Calculated properties

In the lab, Cd (P63/mmc) shows a volume of 21.59 Å³/atom (diffraction). hcp Cd (P63/mmc) was studied in SCAN, where its average volume per atom equals 21 Å^3/atom.

Within vdW-DF3-opt2, Pb2RbCl5 (P21/c, #14) is found to have an average volume per atom of 28 Å^3/atom.

Measurements on V2Ta (Fd-3m) find a volume of 15.29 Å³/atom (diffraction). Within GGA-PBEsol, V2Ta Laves phase (Fd-3m, #227) is found to have an average volume per atom of 15 Å^3/atom.

Experimentally, PbTe (Fm-3m) has a volume of 33.36 Å³/atom (120 K, diffraction). rocksalt PbTe (Fm-3m, #225) was studied in revPBE, where its average volume per atom equals 36 Å^3/atom.

In experiments on Nb3Se5Cl7 (P21/m), the volume is 24.81 Å³/atom (diffraction). Within PBE+D3, Nb3Se5Cl7 (P21/m, #11) is found to have an average volume per atom of 24 Å^3/atom.

Experimentally, ZnSb (Pbca) has a volume of 24.41 Å³/atom (diffraction). orthorhombic ZnSb (Pbca) was studied in SCAN, where its average volume per atom equals 24 Å^3/atom.

Experiment gives Li2CO3 (C2/c) a volume of 9.73 Å³/atom (diffraction). zabuyelite (Li2CO3) (C2/c, #15) was studied in r2SCAN+rVV10, where its average volume per atom equals 9 Å^3/atom.

Experiment gives AuTi3 (Pm-3n) a volume of 16.54 Å³/atom (diffraction). Within rVV10, beta-AuTi3 is found to have an average volume per atom of 17 Å^3/atom.

In experiments on KNO3 (Pnma), the volume is 15.96 Å³/atom (298 K, diffraction). Within r2SCANh, α-KNO3 (Pnma, #62) is found to have an average volume per atom of 16 Å^3/atom.

In experiments on IrCr3 (Pm-3n), the volume is 12.85 Å³/atom (diffraction). Within rVV10, A15 IrCr3 is found to have an average volume per atom of 13 Å^3/atom.

Within optB86b-vdW, CrOCl (Pmmn, #59) is found to have an average volume per atom of 16 Å^3/atom.

As measured, MnNaF3 (Pnma) has a volume of 12.76 Å³/atom (diffraction). MnNaF3 (Pnma, #62) was studied in LDA, where its average volume per atom equals 12 Å^3/atom.

As measured, CsGeI3 (R3m) has a volume of 42.79 Å³/atom (293 K, diffraction). CsGeI3 (R3m) was studied in BLYP (remark: it relaxed far from the starting structure), where its average volume per atom equals 58 Å^3/atom.

In experiments on Sn2Ga2S5 (Pna21), the volume is 23.33 Å³/atom (diffraction). Sn2Ga2S5 (Pna21, #33) was studied in r²SCAN, where its average volume per atom equals 24 Å^3/atom.

Within GGA-PBE, SnGaKSe4 (I222, #23) is found to have an average volume per atom of 34 Å^3/atom.

As measured, EuSe (Fm-3m) has a volume of 29.66 Å³/atom (diffraction). rocksalt EuSe was studied in PBE+D3, where its average volume per atom equals 27 Å^3/atom.

Experiment gives PtGe (Pnma) a volume of 16.14 Å³/atom (diffraction). MnP-type PtGe was studied in HSEsol, where its average volume per atom equals 16 Å^3/atom.

Within r2SCAN+rVV10, Au2Y (I4/mmm, #139) is found to have an average volume per atom of 21 Å^3/atom.

Within rev-vdW-DF2, L21 AlHfNi2 is found to have an average volume per atom of 14 Å^3/atom.

Experimentally, FeBO3 (R-3c) has a volume of 8.95 Å³/atom (diffraction). calcite-type FeBO3 was studied in revPBE+D3 (remark: D3 may have made this false), where its average volume per atom equals 9 Å^3/atom.

In experiments on MnO (Fm-3m), the volume is 10.97 Å³/atom (diffraction). B1 MnO was studied in GGA-PBE, where its average volume per atom equals 11 Å^3/atom.

In experiments on Sb2O3 (Fd-3m), the volume is 17.10 Å³/atom (diffraction). Sb2O3 (Fd-3m, #227) was studied in r²SCAN, where its average volume per atom equals 18 Å^3/atom.

Experimentally, FeSiO3 (Pbca) has a volume of 10.94 Å³/atom (297 K, diffraction). FeSiO3 (Pbca, #61) was studied in r2SCANh, where its average volume per atom equals 11 Å^3/atom.

Experimentally, NaBF4 (Cmcm) has a volume of 12.11 Å³/atom (diffraction). Within PBE0, ferruccite (NaBF4) (Cmcm) is found to have an average volume per atom of 12 Å^3/atom.

As measured, InPS4 (I-4) has a volume of 23.87 Å³/atom (diffraction). InPS4 (I-4, #82) was studied in B3LYP, where its average volume per atom equals 27 Å^3/atom.

Within HSEsol, FeGe2 (I4/mcm, #140) is found to have an average volume per atom of 14 Å^3/atom.

Within HSEsol, EuLiPSe4 (Ama2, #40) is found to have an average volume per atom of 25 Å^3/atom.

When Na2SiO3 (Cmc21) is measured, the volume is 12.58 Å³/atom (diffraction). Within GGA-PBE, Na2SiO3 (Cmc21, #36) is found to have an average volume per atom of 13 Å^3/atom.

In experiments on Mn5Si3O12 (Ia-3d), the volume is 10.40 Å³/atom (diffraction). blythite (Mn5Si3O12) was studied in PBEsol, at 300 K with vibrations, on the crystal relaxed again in that, where its average volume per atom equals 10 Å^3/atom.

Experimentally, Al5Y3O12 (Ia-3d) has a volume of 10.80 Å³/atom (293 K, diffraction). Within revPBE, YAG (Al5Y3O12) is found to have an average volume per atom of 11 Å^3/atom.

Experimentally, Fe3O4 (Fd-3m) has a volume of 10.57 Å³/atom (diffraction). magnetite (Fe3O4) was studied in optB88-vdW, where its average volume per atom equals 10 Å^3/atom.

β1-Ni3Si was studied in vdW-DF-cx, where its average volume per atom equals 10 Å^3/atom.